Q: What does DFT (r2SCAN) give for TaMoVCrC2 (space group P4mm) (-2% [110] uniaxial strain)?
A: The DOS near EF (about ±0.2 eV) is 0.510 states/eV per atom, the total energy per atom referenced to zero strain is 8.729 meV/atom and the uniaxial normal stress (compression negative) is -12.14 GPa.

Q: What does MVS give for MnVF6 (space group R-3)?
A: The maximum local spin moment is 4.484 μ_B.

Q: What does DFT (PBEsol) give for W2SO5 (space group P4mm) ((110) plane strained biaxially by +0.5%) (remark: doubtful: it relaxed to a cell whose proportions differ from the given one's by over 8%)?
A: The average volume per atom is 18.0 Å3/atom.

As measured, AlN (P63mc) at ambient pressure has a volume of 10.43 Å³/atom (diffraction).
Q: What does vdW-DF2 give for cubic AlN (space group F-43m) (external pressure of 4 GPa)?
A: The average volume per atom is 10.7 Å3/atom.

Task: estimate the r²SCAN+D3(BJ)-ATM result for Mg3ZnSeTe3 (space group R3m).
Answer: me* 0.17 m_0

Q: What does DD-RSH-CAM give for Sc2InAl3N6 (space group P3m1)?
A: The computed minimum direct energy gap is 3.771 eV.

Q: What does DFT (LDA) give for 1T-NbSe2?
A: The lowest zone-center optical phonon frequency (negative if imaginary) is 154.0 cm-1.

Q: What does HISS give for MgYPdSi2 (space group F222)?
A: The computed band-gap energy is 0.00 eV.

Task: estimate the HSE06+D3(BJ) result for Sb2STeSe (space group P2/m).
Answer: computed band-gap energy 0.29 eV

Q: What does DFT (PBEsol) give for HfSi2GeO8 (space group Cmm2) (remark: doubtful: two programs disagree under PBEsol)?
A: The lowest zone-center optical phonon frequency (negative if imaginary) is 50.02 cm-1.

Task: estimate the DD-r²SCANH result for Cd3In2GaP3Se3 (space group Cm) (+0.8% biaxial strain in the (010) plane).
Answer: computed band-gap energy 1.52 eV

Q: What does DFT (PBEsol) give for RuRh2In3 (space group P4/mmm)?
A: The DOS near EF (about ±0.4 eV) is 0.451 states/eV per atom and the largest normal-mode wavenumber at the simulation cell's Brillouin-zone center is 220.5 cm-1.

Q: What does PET-MAD-S 1.6 (machine-learned potential) give for SrScPt2Ga2 (space group P-3m1)?
A: The bulk modulus is 81 GPa.

Task: estimate the HSE12 result for HfAgZn2 (space group F-43m).
Answer: DOS near EF (about ±0.2 eV) 0.281 states/eV per atom, mean Fermi speed 8.726 10⁵ m/s, Hill-averaged shear modulus GH 32.37 GPa, VRH-averaged elastic modulus E 88.54 GPa, elastic constant C11 130.3 GPa and elastic constant C12 102.1 GPa

Q: What does DFT (PBEsol) give for MgCa2F6 (space group P-31m) (+1.5% [0001] uniaxial strain)?
A: The average volume per atom is 13.5 Å3/atom.

Q: What does r²SCAN+rVV10 give for InSiTe3 (space group C2/m)?
A: The harmonic mean of the directional hole effective masses is 0.415 m_0.